SnSi5 [P2/m]
functional: GFN1-xTB (tight binding)
average volume per atom: 23 Å³ per atom

Cd4Mg3HgS4Se4 [P3m1]
functional: PET-OMat-S (machine-learned potential)
average volume per atom: 27 Å³ per atom

Al3PSbAs [Cm]
functional: PET-OMAD-S (machine-learned potential)
average volume per atom: 24 Å³ per atom

TaGe2 (tantalum digermanide) [P6222]
functional: PBEsol
average volume per atom: 16 Å³ per atom
experimental value: volume 15.79 Å³/atom (diffraction)